DFT results

## hexagonal palladium monotelluride
DFT-PBEsol results
remark: without LO-TO splitting
highest optical phonon frequency at Γ: 185 1/cm

## ilmenite-type lithium metatantalate [R$\bar{3}$, #148]
PET-MAD-S 1.6+D3(BJ) (machine-learned potential) results
remark: without LO-TO splitting
highest optical phonon frequency at Γ: 777 1/cm

## monoclinic Y$_{3}$Sc$_{4}$InN$_{8}$ [Pm, #6]
MACE-MPA-0 (machine-learned potential) results
remark: without LO-TO splitting
highest optical phonon frequency at Γ: 613 1/cm

## α-bismuth triselenide, +1% isotropic strain within the (0001) plane
PET-OMat-S+D3(BJ) (machine-learned potential) results
remark: without LO-TO splitting
highest optical phonon frequency at Γ: 173 1/cm
measured: unstrained Bi2Se3 (R-3m): highest zone-centre phonon = 172.5 cm⁻¹ (Raman)